- Sr₂SnMnO₆ (strontium tin manganese oxide) [P3̄m1, #164]: CHGNet 0.3.0 (machine-learned potential) (remark: not the ground state; without LO-TO splitting) highest Γ-point phonon frequency 625 cm^-1
- NaNbOH₃ [P1̄, #2]: GGA-PBE ρ 3.129 g cm⁻³, average nearest-neighbor distance ⟨dNN⟩ 1.962 Å, unit cell dimension a 4.869 Å, lattice parameter b 5.146 Å, unit cell dimension c 5.886 Å, ⟨dNN⟩ (Na site, 4-fold coordination) 2.255 Å
- RePtS₄ (rhenium platinum sulfide) [P2/m, #10]: LDA density of states N(E) averaged over approximately EF ± 0.2 eV 0.516 states/eV per atom
- Ni-Co-Al compound Ni₅Co₃Al₈ [Pmmm, #47]: GGA-PBEsol formation energy -0.65 eV atom⁻¹
- Al2PAs [P3m1]: MACE-MPA-0 (machine-learned potential) cell volume per atom 22.1 Å3/atom
- hcp Ru [P63/mmc], -3.6% biaxial strain in the (11-20) plane, other dimensions held: MACE-MPA-0 (machine-learned potential) (remark: without LO-TO splitting) highest Γ-point phonon frequency 307 cm^-1
- CaCoOS [Pmmm]: GGA-PBE net spin moment 0.51 Bohr magnetons per atom
- La₄CdOS₆ [P6₃mc, #186]: GGA-PBE cell volume per atom 22.8 Å3/atom
- GdTaP₂Cl₂ [R3̄m, #166]: PET-OMat-S (machine-learned potential) bulk modulus B0 66 GPa
- Pb3HfSn2O9 [Cmmm]: GGA-PBEsol (remark: doubtful) reciprocal of the direction-averaged inverse hole effective mass 1.712 mₑ
- WO3 [Pm-3m], +1.5% biaxial strain in the (001) plane, other dimensions held: PET-OMat-S (machine-learned potential) minimum optical phonon frequency ω_min at the Γ point (imaginary modes negative) -136.1 cm^-1
- PbSnSTe [R3m], -1.5% biaxial strain in the (0001) plane: MACE-MPA-0 (machine-learned potential) E_strain 2.154 meV per atom, mean biaxial stress (tension positive) -0.742 GPa
- TaW₂Mo₃N₆ (tantalum tungsten molybdenum nitride) [P3m1, #156], -0.75% biaxial strain in the (11-20) plane: PET-OMAD-S (machine-learned potential) cell volume per atom 11.7 Å3/atom
- Ag₂MnInF₇ (silver manganese indium fluoride) [Imma, #74]: PBE+U net spin moment 0.00 Bohr magnetons per atom
- Ta₂NbC₃ (tantalum niobium carbide) [P6̄m2, #187]: GGA-PBEsol density of states N(E) averaged over approximately EF ± 0.4 eV 0.438 states/eV per atom
- Sc₂AlN₃ (scandium aluminum nitride) [Immm, #71]: GGA-PBE calculated Eg (direct) 1.599 eV
- YInGa2O6 [P-3m1]: GGA-PBEsol reciprocal of the direction-averaged inverse hole effective mass 2.011 mₑ
- FeGa2Te4 [P-42m], +1% biaxial strain in the (001) plane: GGA-PBEsol (remark: not the ground state) net spin moment 0.55 Bohr magnetons per atom
- Rh-Pt compound RhPt [R3̄m, #166], +1.6% biaxial strain in the (0001) plane: PET-MAD-S 1.6 (machine-learned potential) minimum optical phonon frequency ω_min at the Γ point (imaginary modes negative) 133.2 cm^-1
- Sc2BiFeO6 [R3], +4.5% biaxial strain in the (11-20) plane: GGA-PBEsol net spin moment 0.50 Bohr magnetons per atom
- Sc2YN3 [C2/m]: PET-MAD-S 1.6 (machine-learned potential) formation energy -2.09 eV atom⁻¹
- Ga₃Al₃P₂As₄ [P3m1, #156], +1.12% shear strain between [1-100] and [0001]: GGA-PBE calculated Eg (direct) 1.106 eV
- PdCrO₂ (palladium chromium oxide) [C2/m, #12]: WC density of states N(E) averaged over approximately EF ± 0.4 eV 0.339 states/eV per atom, maximum atom-resolved spin moment 2.414 μB; vs expt.: PdCrO2 (R-3m): ordered moment 2.2 μB (for Cr, at 2 K, by neutron diffraction, on a single crystal)
- MoSSe [P6̄m2, #187], +2.25% shear strain between [11-20] and [1-100]: PBE+D3(BJ) average nearest-neighbor distance ⟨dNN⟩ 2.456 Å, min. Se–1NN distance 2.506 Å, largest Se–ligand distance in the first coordination shell 2.522 Å
- GaSe (gallium selenide) [C2/m, #12]: LDA (remark: doubtful: it relaxed to a cell whose proportions differ from the given one's by over 8%; without LO-TO splitting) highest Γ-point phonon frequency 301 cm^-1; vs expt.: GaSe (ε, P-6m2): highest zone-centre phonon 308 cm⁻¹ (298 K, A1' mode, Raman)
- CrN (chromium nitride) [I4/mmm, #139], -1.2% biaxial strain in the (001) plane: MACE-MPA-0 (machine-learned potential) cell volume per atom 8.5 Å3/atom; vs expt.: unstrained CrN (Fm-3m): volume 8.92 Å³/atom (diffraction)
- rock-salt CsF [Fm-3m]: PET-OMAD-S (machine-learned potential) cell volume per atom 26.3 Å3/atom; vs expt.: volume 27.11 Å³/atom (diffraction)
- RuWO₅ (ruthenium tungsten oxide) [I4mm, #107], +2.25% shear strain between [100] and [001]: GGA-PBEsol net spin moment 0.13 Bohr magnetons per atom
- Ni-Cu-Al compound Ni₂Cu₃Al₂ [R3m, #160], -3% biaxial strain in the (0001) plane, other dimensions held: GGA-PBEsol average nearest-neighbor distance ⟨dNN⟩ 2.439 Å, min. Al–1NN distance 2.406 Å, largest Al–ligand distance in the first coordination shell 2.549 Å
- Hf4P2TeSe3Cl2, sheet: HSE06@PBE (remark: doubtful: the step to a band edge, which was taken from another method's bands, may not hold here) calculated band gap 0.31 eV
- GaAlN₂ (gallium aluminum nitride) [Pmc2₁, #26]: PET-OMat-S (machine-learned potential) cell volume per atom 11.2 Å3/atom
- AlNbO₄ (aluminum niobium oxide) [Pmn2₁, #31]: GGA-PBEsol cell volume per atom 13.1 Å3/atom